Simulation summary

With GGA-PBEsol, we obtain for SiGeO4 (P1, #1) (ordered P1 structure with 62% unlike-atom pairs) (remark: doubtful) a configurational energy (P21 ordering taken as zero) of -12.93 meV atom⁻¹. Calculations on SrBaRu2O6 (Fm-3m, #225) (at 2 GPa) with AM05 yield a net magnetic moment μ of 0.23 μB/atom. With SevenNet-0+D3(BJ) (machine-learned potential), we obtain for ScPb2NbO6 (Amm2, #38) an enthalpy of formation of -2.34 eV/atom. With SevenNet-l3i5 (machine-learned potential), we obtain for HZO (Pmmn, #59) a volume per atom of 11.5 Å³/atom. With GGA-PBEsol, we obtain for Hf2GeSiO8 (Pm, #6) a calculated Eg of 2.56 eV. With HSEsol, we obtain for Sr2HfZrO6 (P4/mmm, #123) a calculated smallest valence-to-conduction band gap at the same k-point of 5.316 eV. Calculations on SmFe3Al9 (C2/m) with GGA-PBE (remark: 4f levels left out) yield a calculated band gap on the k-point mesh, which may exceed the true gap (0 if below 0.1 eV) of 0.00 eV. With GGA-PBEsol, we obtain for Fe2OSe (R-3m, #166) (keeping the Fe2OS lattice) a D(E) averaged from about 0.2 eV below to about 0.2 eV above EF of 0.783 states/eV per atom, a ⟨vF⟩ of 2.373 10⁵ m/s, a DOS spin polarization near EF of -54.71 % and a largest single-site spin moment (m_max) of 2.707 Bohr magnetons. Calculations on Hg-1223 (HgBa2Ca2Cu3O8) (biaxially strained by +0.75% in the (100) plane) with CHGNet 0.3.0 (machine-learned potential) yield an E(ε) − E(0) of 0.661 meV atom⁻¹ and an average of the two in-plane principal stresses (tension taken as positive) of 0.853 GPa. With PET-OMat-S (machine-learned potential), we obtain for Cu2ZnSnS4 (I-4) (-1.6% biaxial strain in the (001) plane) an E(ε) − E(0) of 2.563 meV atom⁻¹ and an average of the two in-plane principal stresses (tension taken as positive) of -1.272 GPa. Calculations on TaRuRhCo (Pmmm) (at 5 GPa) with GGA-PBE yield a length of lattice vector a of 3.754 Å, a cell parameter along the b axis of 3.794 Å, a unit-cell edge length c of 3.835 Å, a density ρ of 13.49 g/cm3, a nearest-neighbor distance averaged over all atoms of 2.669 Å and a minimum first-shell distance around Ta of 2.669 Å. In the lab, CsAgO (I4/mmm) shows a volume of 26.96 Å³/atom (diffraction). Calculations on CsAgO (I4/mmm, #139) (I4/mmm before relaxation) with DFT-LDA yield a volume per atom of 25.2 Å³/atom.